Calculated properties

- TiAl3-type Pd3In [I4/mmm], started as I4/mmm (form 2): r2SCAN single-crystal elastic constant C13 149.5 GPa, single-crystal elastic constant C33 189.5 GPa, single-crystal elastic constant C44 79.23 GPa, energy relative to the I4/mmm (form 1) phase 5.730 meV atom⁻¹, polycrystalline Poisson's ratio ν (Hill average) 0.364, speed of sound (longitudinal, polycrystalline) 4.463 km s⁻¹
- HfTaGe2 [P4/mmm]: LDA single-crystal elastic constant C13 40.27 GPa, single-crystal elastic constant C33 384.4 GPa, single-crystal elastic constant C44 32.14 GPa, polycrystalline Poisson's ratio ν (Hill average) 0.311, speed of sound (longitudinal, polycrystalline) 4.569 km s⁻¹, polycrystalline transverse sound velocity 2.394 km s⁻¹
- Al2TeSe [R3m]: r²SCAN+D3(BJ) single-crystal elastic constant C13 8.34 GPa, single-crystal elastic constant C33 29.17 GPa, single-crystal elastic constant C44 8.08 GPa, polycrystalline Poisson's ratio ν (Hill average) 0.240
- hexagonal close-packed Os: PBE single-crystal elastic constant C13 228.9 GPa, single-crystal elastic constant C33 854.4 GPa, single-crystal elastic constant C44 266.4 GPa, polycrystalline Poisson's ratio ν (Hill average) 0.233, speed of sound (longitudinal, polycrystalline) 5.904 km s⁻¹, polycrystalline transverse sound velocity 3.485 km s⁻¹ [observed: C13 = 217.8 GPa (single crystal, 300 K), C33 = 819.9 GPa (single crystal, 300 K), C44 = 259.2 GPa (single crystal, 300 K), Poisson's ratio = 0.25 (hexagonal, 293 K), longitudinal speed of sound = 5750 m/s (polycrystal, 293 K), transverse speed of sound = 3340 m/s (hcp)]